{"compound": "indium gallium aluminum phosphide (InGaAlP₃)", "space_group": "#156", "method": "PW91", "cell volume per atom [Å^3/atom]": 22.7}
{"compound": "Pt-Cu-Ir compound PtCuIr", "space_group": "#216", "method": "DFT-PBEsol", "cell volume per atom [Å^3/atom]": 15.1}
{"compound": "Ni", "space_group": "#225", "method": "DFT-PBE", "cell volume per atom [Å^3/atom]": 10.9, "lab value": "volume = 10.94 Å³/atom (293 K, diffraction)"}
{"compound": "indium gallium aluminum phosphide (InGa₂AlP₄)", "space_group": "#6", "method": "DFT (LDA)", "cell volume per atom [Å^3/atom]": 21.0}
{"compound": "lanthanum yttrium oxide (La₄Y₂O₉)", "space_group": "#12", "method": "DFT (LDA)", "cell volume per atom [Å^3/atom]": 14.9}
{"compound": "KGe₃P₃", "space_group": "#26", "system": "+1.2% equibiaxial strain in (001)", "method": "PET-MAD-S 1.6+D3(BJ) (machine-learned potential)", "cell volume per atom [Å^3/atom]": 25.3}
{"compound": "rutile TiO2", "space_group": "P42/mnm", "system": "-0.75% uniaxial strain along [001]", "method": "WC", "cell volume per atom [Å^3/atom]": 10.3, "lab value": "unstrained TiO2 (P42/mnm): volume = 10.40 Å³/atom (diffraction)"}
{"compound": "In4Te2SeS", "space_group": "P3m1", "method": "r2SCAN+D3(BJ)", "cell volume per atom [Å^3/atom]": 31.7}
{"compound": "Mo4InSe8", "space_group": "F-43m", "method": "MACE-MPA-0 (machine-learned potential)", "cell volume per atom [Å^3/atom]": 21.8}
{"compound": "PbSc2B2O7", "space_group": "R32", "method": "DFT-PBEsol", "cell volume per atom [Å^3/atom]": 16.6}
{"compound": "scandium gallium zinc oxide (ScGaZnO₄)", "space_group": "#160", "method": "DFT-PBE", "cell volume per atom [Å^3/atom]": 11.7}
{"compound": "PbSnSSe", "space_group": "#25", "method": "DFT-PBE", "cell volume per atom [Å^3/atom]": 27.6}
{"compound": "GaS", "space_group": "R3m", "method": "r2SCAN+D3(BJ)", "cell volume per atom [Å^3/atom]": 21.4, "lab value": "GaS (P63/mmc): volume = 21.57 Å³/atom (diffraction)"}
{"compound": "KAuO2", "space_group": "Cmcm", "system": "+1% uniaxial strain along [001]", "method": "MACE-MPA-0 (machine-learned potential)", "cell volume per atom [Å^3/atom]": 21.0, "lab value": "unstrained KAuO2 (Pmmm): volume = 15.75 Å³/atom (diffraction)"}
{"compound": "ZrSnS4", "space_group": "Cmmm", "method": "DFT-r2SCAN", "cell volume per atom [Å^3/atom]": 23.2}
{"compound": "Hf2ZrTi2N5", "space_group": "I4/mmm", "method": "DFT-PBEsol", "cell volume per atom [Å^3/atom]": 10.7}
{"compound": "PbCdSeTe", "space_group": "#160", "method": "DFT-PBEsol", "cell volume per atom [Å^3/atom]": 27.6}
{"compound": "Ti-Nb-Mo compound TiNbMo₄", "space_group": "#10", "system": "under 3 GPa pressure", "method": "DFT-r2SCAN", "cell volume per atom [Å^3/atom]": 15.8}
{"compound": "Ga2Al3P5", "space_group": "I-4m2", "system": "at 6 GPa", "method": "DFT-PBE", "cell volume per atom [Å^3/atom]": 19.6}
{"compound": "iron gallium fluoride (FeGaF₅)", "space_group": "#63", "method": "PBE+U", "cell volume per atom [Å^3/atom]": 13.3}
{"compound": "rock-salt GeSe", "space_group": "Fm-3m", "system": "at 1 GPa", "method": "AM05", "cell volume per atom [Å^3/atom]": 22.1, "lab value": "GeSe (Pnma) at ambient pressure: volume = 22.57 Å³/atom (diffraction)"}
{"compound": "GeC", "space_group": "#8", "method": "GFN1-xTB (tight binding)", "cell volume per atom [Å^3/atom]": 12.9}
{"compound": "Pt-Ni compound PtNi₃", "space_group": "#47", "method": "DFT (LDA)", "cell volume per atom [Å^3/atom]": 11.4}
{"compound": "cubic perovskite CsPbBr₃", "method": "DFT-r2SCAN", "cell volume per atom [Å^3/atom]": 42.0, "lab value": "volume = 40.45 Å³/atom (diffraction)"}
{"compound": "tungsten molybdenum oxide (WMo₃O₁₂)", "space_group": "#6", "system": "-1% equibiaxial strain in (001)", "method": "rev-vdW-DF2", "cell volume per atom [Å^3/atom]": 12.7}
{"compound": "tin platinum sulfide (SnPtS₄)", "space_group": "#164", "method": "PBE+D3(BJ)", "cell volume per atom [Å^3/atom]": 20.1}
{"compound": "Ni-Ga compound Ni₅Ga₃", "space_group": "#65", "system": "uniaxial [001] strain of -2%", "method": "DFT-PBEsol", "cell volume per atom [Å^3/atom]": 11.4, "lab value": "unstrained Ni5Ga3 (Cmmm): volume = 11.92 Å³/atom (diffraction)"}
{"compound": "lanthanum fluoride (LaF₃)", "space_group": "#62", "method": "DFT-PBE", "cell volume per atom [Å^3/atom]": 14.6, "lab value": "LaF3 (P-3c1): volume = 13.69 Å³/atom (diffraction)"}
{"compound": "GeSiCSn", "space_group": "#8", "system": "-3% equibiaxial strain in (001)", "method": "DFT (LDA)", "cell volume per atom [Å^3/atom]": 16.8}
{"compound": "LaYO3", "space_group": "P3m1", "method": "DFT-r2SCAN", "cell volume per atom [Å^3/atom]": 15.0}
{"compound": "pyrite-type PdS2", "space_group": "Pa-3", "method": "PET-OMAD-S (machine-learned potential)", "cell volume per atom [Å^3/atom]": 16.8, "lab value": "PdS2 (Pbca): volume = 18.99 Å³/atom (diffraction)"}
{"compound": "magnesium vanadium oxide (MgV₂O₅)", "space_group": "#63", "method": "PBE+U", "cell volume per atom [Å^3/atom]": 13.3}